{"formula": "LiMg", "sg": "P4/mmm", "case": "fixed LiBi cell", "xc": "vdW-DF", "c44 [GPa]": 17.70}
{"formula": "GaSc₃O₆", "sg": "R3", "case": "(0001) plane strained biaxially by +2%", "xc": "DFT-PBEsol", "average volume per atom [Å³/atom]": 11.3}
{"formula": "TiCoSi", "sg": "P6̄2m", "case": "under uniaxial strain of -1.5% in the [0001] direction", "xc": "DFT (LDA)", "density of states within about 0.2 eV of the Fermi energy [states/eV per atom]": 0.811}
{"formula": "CoNiCu", "sg": "P3m1", "case": "under uniaxial strain of -1% in the [11̄00] direction", "xc": "DFT-PBEsol", "net spin moment [Bohr magnetons per atom]": 0.74}
{"formula": "FePd", "sg": "C2/m", "xc": "PET-OMat-S (machine-learned potential)", "average volume per atom [Å³/atom]": 13.9}
{"formula": "Ge₃Si", "sg": "R3m", "case": "(112̄0) plane strained biaxially by +1.2%", "xc": "DFT-PBEsol", "energy relative to the unstrained structure [meV/atom]": 3.278, "avg. in-plane stress (+ = tension) [GPa]": 1.981}
{"formula": "Al3AsSb2", "sg": "P3m1", "xc": "PET-OMAD-S (machine-learned potential)", "incompressibility [GPa]": 54}
{"formula": "GeSi₅N₈", "sg": "I4̄", "case": "(001) plane strained biaxially by -0.8%", "xc": "GFN1-xTB (tight binding)", "average volume per atom [Å³/atom]": 10.6}
{"formula": "PtPdNi₂Si₄", "sg": "Pm", "case": "+2% biaxial (100) strain at constant perpendicular cell length", "xc": "SCAN", "calculated Eg [eV]": 0.00}
{"formula": "MnTe", "sg": "P6₃/mmc", "case": "under 4 GPa pressure", "xc": "DFT-PBE", "remark": "doubtful", "average volume per atom [Å³/atom]": 20.9, "experiment": "MnTe (Fm-3m) at ambient pressure: volume = 26.73 Å³/atom (diffraction)"}
{"formula": "CoFe", "sg": "C2/m", "case": "ε = +4.5% along [010], all other strain components zero", "xc": "EAM (force field)", "energy relative to the unstrained structure [meV/atom]": 20.95, "uniaxial normal stress (compression negative) [GPa]": 12.50}
{"formula": "Pb₂Zn₂STe₃", "sg": "Pm", "xc": "DFT-PBEsol", "CBM effective mass [m_e]": 0.12}
{"formula": "B₄N₃P", "sg": "Imm2", "xc": "PET-OMAD-S (machine-learned potential)", "remark": "doubtful: it includes the strain energy of another functional's geometry", "ΔEf [eV atom⁻¹]": -0.55}
{"formula": "SnS", "sg": "Pnma", "xc": "HSE06@PBE", "calculated minimum vertical band gap [eV]": 1.239, "experiment": "smallest direct gap = 1.3 eV (orthorhombic, approximate)"}
{"formula": "cubic spinel Ge₃N₄", "xc": "DFT-PBE", "structural energy difference relative to the P63/m form [meV/atom]": 104.3}
{"formula": "Pb₄CdSe₅", "sg": "I4/mmm", "xc": "DFT (LDA)", "average volume per atom [Å³/atom]": 27.0}
{"formula": "InCu3O2", "sg": "R-3m", "case": "+3.6% biaxial strain in the (0001) plane", "xc": "DFT-PBEsol", "strain component in the direction normal to (0001) [%]": -4.807}
{"formula": "SnSi₂O₆", "sg": "C2", "xc": "DFT-HSE06", "calculated Eg [eV]": 5.24}
{"formula": "Ge₃Sn₃N₈", "sg": "Pm", "xc": "WC", "average volume per atom [Å³/atom]": 14.4}
{"formula": "AlAs", "xc": "DFT-HSE06", "calculated minimum vertical band gap [eV]": 2.873, "experiment": "smallest direct gap = 3.1 eV (0 K, at zone centre)"}
{"formula": "ScTlS₂", "sg": "P6₃/mmc", "case": "+2% biaxial (101̄0) strain at constant perpendicular cell length", "xc": "DFT-PBEsol", "energy relative to the unstrained structure [meV/atom]": 7.378, "avg. in-plane stress (+ = tension) [GPa]": 2.539}
{"formula": "SrFeCO₂", "sg": "P4/mmm", "xc": "rev-vdW-DF2", "net spin moment [Bohr magnetons per atom]": 0.33}
{"formula": "SrBaHf₂O₆", "sg": "P4/mmm", "xc": "HSE06@PBE", "calculated minimum vertical band gap [eV]": 5.465}
{"formula": "InGa₂AlO₆", "sg": "Cm", "xc": "MACE-MPA-0 (machine-learned potential)", "wavenumber of the lowest-lying optical phonon at the Brillouin zone centre (negative if imaginary) [cm-1]": 98.69}